With HSE06, we obtain for BiSbOS2 [#36] a calculated bandgap energy of 1.5 eV.
Calculations on Pd7Al [I4/mmm] (+0.8% biaxial strain in the (001) plane) with PBEsol (remark: doubtful) yield an elastic strain energy of 0.990 meV per atom.
With mBJ, we obtain for TiSiC2 [#186] a hole eff. mass (directional harmonic avg.) of 1.686 m_e.
With rigid-ion Morse (force field), we obtain for Mg2TiO4 (magnesium orthotitanate) [#74] (at 4 GPa) a V/N of 11 Å^3/atom.
With r2SCAN, we obtain for Mn6BGe2 [#189] (+1.5% uniaxial strain along [11-20], other dimensions held) an average nearest-neighbor distance of 2.390 Å, a shortest center-to-vertex distance in the B coordination polyhedron of 2.202 Å and a distance from B to its farthest first-shell neighbor of 2.203 Å.
Calculations on VMo3 [#225] (at 5 GPa) with PBEsol yield a power reflection coefficient at 589 nm of 57.48 %, a real refractive index (589 nm) of 3.614, an absorption index k at 589 nm of 3.565, a real refractive index (193 nm) of 0.795 and an absorption index k at 193 nm of 2.902.
With HSE06, we obtain for NiAs-type AuSn a V/N of 23 Å^3/atom. When AuSn (P63/mmc) is measured, the volume is 22.35 Å³/atom (diffraction).
With rev-vdW-DF2, we obtain for HfSe3 (hafnium triselenide) [#11] (-2% biaxial strain in the (001) plane) a power reflection coefficient at 589 nm of 33.55 %, a real refractive index (589 nm) of 2.876, an absorption index k at 589 nm of 1.513, a real refractive index (193 nm) of 1.858 and an absorption index k at 193 nm of 2.224.
Calculations on Cs2LiYI6 [#225] with PBEsol (remark: doubtful) yield a hole eff. mass (directional harmonic avg.) of 0.830 m_e.
Calculations on Ru3CuAl2 [#156] with HSE06 yield an incompressibility of 207 GPa.
With PET-OMat-S (machine-learned potential), we obtain for Ti2MnPd2CoAl2 [P-4m2] a C44 of 84.39 GPa, a polycrystalline Poisson's ratio ν (Hill average) of 0.326, a polycrystalline longitudinal sound velocity of 5.805 km/s, a transverse elastic wave velocity in the polycrystal of 2.950 km/s and a Debye temperature from elastic constants of 409.9 K.
With r2SCAN, we obtain for La4PdPtN4 [Cmmm] a V/N of 18 Å^3/atom.
With HSE06, we obtain for AlB5N4P2 [#187] a calculated bandgap energy of 1.5 eV.
Calculations on Hg7S2Te5 [#160] with MACE-MPA-0 (machine-learned potential) yield a V/N of 34 Å^3/atom.
Calculations on CuCdGaS3 [Cm] (P1 order with 57% unlike pairs) with AM05 yield an effective mass of electrons of 0.12 m_e.
Calculations on V4Cd5O12 [C2/c] with LDA (remark: doubtful: it includes the strain energy of another functional's geometry) yield a formation energy from the elements of -1.9 eV atom⁻¹.
Calculations on GaNbO4 (gallium niobate) [#30] with r2SCAN yield a transverse elastic wave velocity in the polycrystal of 3.605 km/s and a Debye temperature from elastic constants of 546.8 K.
Calculations on PdNi2AgIn2 [#65] with PET-OMat-S (machine-learned potential) (remark: without LO-TO splitting) yield an ω_max(Γ) of 229 cm⁻¹.
With HSE06, we obtain for Cs3Au2Cl3IBr [#119] a calculated min. direct gap of 2.280 eV.
With WC, we obtain for Mo [Im-3m] (+1.2% uniaxial strain along [001]) a density of states within about 0.2 eV of the Fermi energy of 0.631 states/eV per atom and a Fermi-surface average of vF of 7.798 10⁵ m/s.
With MACE-MPA-0 (machine-learned potential), we obtain for MgGaB4 [Immm] a softest optical mode frequency at q = 0 (negative if unstable) of 11.79 cm⁻¹.
Calculations on 1T-HfSe2 [P-3m1] (+1.5% uniaxial strain along [0001]) with LDA yield an elastic strain energy of 0.365 meV per atom and a uniaxial normal stress (compression negative) of 0.655 GPa.
Calculations on SiC (silicon carbide) [#156] (-1% uniaxial strain along [1-100]) with B1WC yield a calculated bandgap energy of 2.6 eV. In the lab, unstrained SiC (4H polytype, P63mc) shows a band gap of 3.26 eV.
With PBEsol, we obtain for RaCr2Bi2 [I4/mmm] (at 0.5 GPa) a V/N of 28 Å^3/atom.